We ran GGA-PBE on TaWN2 (space group #44) (+0.5% biaxial strain in the (001) plane) and found that its average volume per atom is 10.7 Å^3/atom. We ran GGA-PBE on Ge3Hf3N8 (space group #174) and found that its directionally averaged hole effective mass (harmonic mean) is 1.266 mₑ. When Cd4S2SeTe (space group #160) (-1% biaxial strain in the (0001) plane) is calculated with GGA-PBEsol, the perpendicular strain ε⊥ along the (0001) normal is 0.893 %. When 2H-GaAs (+1.2% uniaxial strain along [11-20]) is calculated with GGA-PBE (remark: without LO-TO splitting), the highest optical phonon frequency at Γ is 256 cm-1. Experimentally, GaAs (P63mc) has a highest zone-centre phonon of 267 cm⁻¹ (nanostructure, Raman scattering at room temperature). When Fe3Co2Ni2 (space group Cm) (+4.5% biaxial strain in the (010) plane) is calculated with GGA-PBEsol, the DOS at EF is 1.194 states/eV per atom, the spin polarization near the Fermi level is -71.86 %, the largest single-site spin moment (m_max) is 2.695 μ_B, the strain energy is 45.62 meV/atom and the average in-plane stress (σxx + σyy)/2 (tensile > 0) is 13.20 GPa. We ran GGA-PBE on Co (space group Fm-3m) and found that its DOS within ~0.2 eV of EF is 1.163 states/eV per atom, its mean Fermi velocity ⟨vF⟩ is 3.775 10⁵ m/s, its spin polarization near the Fermi level is -73.84 %, its arithmetic mean of the Voigt and Reuss shear moduli is 102.9 GPa, its Hill-averaged Young's modulus is 265.0 GPa and its C11 is 291.9 GPa. Experimentally, Co (Fm-3m) has a Young's modulus of 199.7 GPa (β (fcc), 298 K) and a C11 of 225 GPa (298 K). Experimentally, Co (P63/mmc) has a shear modulus of 77.47 GPa (averaged experimental value referred to 0 K). When Sn2S3Se (space group P3m1) is calculated with optB88-vdW, the effective mass of electrons is 0.35 mₑ. When ScInGa2O6 (space group #8) (+2% biaxial strain in the (001) plane) is calculated with GGA-PBEsol, the theoretical direct band gap is 2.057 eV. We ran LDA on Co3Fe (space group #12) and found that its DOS within ~0.2 eV of EF is 1.038 states/eV per atom, its mean Fermi velocity ⟨vF⟩ is 2.811 10⁵ m/s, its spin polarization near the Fermi level is -56.01 % and its largest single-site spin moment (m_max) is 2.545 μ_B. When SiGe (space group #44) (-2% biaxial strain in the (001) plane) is calculated with Tersoff (force field) (remark: without LO-TO splitting), the highest optical phonon frequency at Γ is 529 cm-1. In the lab, Si0.5Ge0.5 (diamond-type random alloy, Fd-3m) shows a highest zone-centre phonon of 490 cm⁻¹ (film, 300 K, Raman scattering). We ran rSCAN on B2 CoFe and found that its average volume per atom is 11.4 Å^3/atom. Experimentally, it has a volume of 11.66 Å³/atom (diffraction). We ran GGA-PBEsol on CdTe (at 2 GPa) and found that its average volume per atom is 32.8 Å^3/atom. Measurements on CdTe (F-43m) at ambient pressure find a volume of 34.01 Å³/atom (diffraction).